Simulation summary

compound  space group  case  functional  remark  computed band gap E$_{g}$ [eV]  experiment
Cd$_{2}$MgHg$_{2}$ZnS$_{6}$  Cm, no. 8  -2% (001) biaxial strain  AM05+U  -  0.9  -
CuC2N3  Cmcm  +2% biaxial strain in the (001) plane  r2SCAN+D3(BJ)  -  2.5  -
PbSi$_{3}$C$_{6}$  Cm, no. 8  pressure: 10 GPa  HSE06  -  0.0  -
B11 TiAu  P4/nmm, no. 129  +1.6% [001] uniaxial strain  HSE06  -  0.0  -
Fe$_{6}$CoNi$_{2}$Si$_{3}$  Imm2, no. 44  -  r2SCAN  -  0.0  -
potassium lanthanum sulfide  R$\bar{3}$m, no. 166  -1.5% [1$\bar{1}$00] uniaxial strain  HSE06  -  3.5  KLaS2 (R-3m): band gap 3.82 eV (doped, band edge in photoluminescence excitation)
Ta$_{7}$Cr  Cmmm, no. 65  -  r2SCAN+rVV10  -  0.0  -
Sr$_{2}$ZnO$_{2}$I$_{2}$  C2/m, no. 12  -  HSE06  -  4.4  -
NbMoSeTe3  P3m1  -1.5% biaxial strain in the (0001) plane  HSE06  -  0.0  -
Ba2LaRuO6  P-1  -  r2SCAN  not the ground state  1.0  -
rock-salt BaTe  Fm-3m  -  HSE06  -  2.3  -
Ba2NiAgAs2  P-6m2  -  sX-LDA  -  0.0  -